r2SCAN+rVV10 predicts that monoclinic Hg3ReF6 (space group C2/m, #12) has a cell volume per atom of 16.3 A^3/atom.
r²SCAN predicts that tetragonal ordered CaNi2Sn0.5Ge1.5 (space group P-4m2, #115) has a cell volume per atom of 16.9 A^3/atom.
r²SCAN gives monoclinic cadmium sulfite (space group P2_1/c, #14) a cell volume per atom of 13.9 A^3/atom.
r²SCAN gives orthorhombic Y12Co5Sb (space group Immm, #71) a cell volume per atom of 24.9 A^3/atom.
r²SCAN gives monoclinic potassium trimolybdate (space group C2/c, #15) a cell volume per atom of 16.3 A^3/atom. In the lab, K2Mo3O10 (C2/c) shows a volume of 16.02 Å³/atom (diffraction).
r²SCAN gives monoclinic Fe4Rh2Pd2Pt (space group C2/m, #12) a cell volume per atom of 13.8 A^3/atom.
r²SCAN predicts that monoclinic La(SH)S (space group P2_1/m, #11) has a cell volume per atom of 22.4 A^3/atom.
r²SCAN predicts that cubic Y12Fe6Zn (space group Im-3, #204) has a cell volume per atom of 24.7 A^3/atom.
r²SCAN predicts that tetragonal Pd9PtCu2 (space group P4/mmm, #123) has a cell volume per atom of 14.4 A^3/atom.
r²SCAN predicts that orthorhombic BaLuCuS3 (space group Cmcm, #63) has a cell volume per atom of 22.4 A^3/atom.
r2SCAN+rVV10 gives Rb3LaTb2Se6 (space group C2/m) a cell volume per atom of 31.4 A^3/atom.
r²SCAN predicts that monoclinic Ca3Ag7Ga4 (space group C2/m, #12) has a cell volume per atom of 20.2 A^3/atom.
r²SCAN predicts that tetragonal La2AgAl7 (space group P-4m2, #115) has a cell volume per atom of 21.1 A^3/atom.
r2SCAN+rVV10 predicts that orthorhombic Sr3TeS2 (space group Immm, #71) has a cell volume per atom of 30.5 A^3/atom.
r2SCAN+rVV10 gives orthorhombic Sr3GeSe4 (space group Pmm2, #25) a cell volume per atom of 29.0 A^3/atom.
r²SCAN gives tetragonal Sr12Sn4N3 (space group P4/mmm, #123) a cell volume per atom of 30.6 A^3/atom.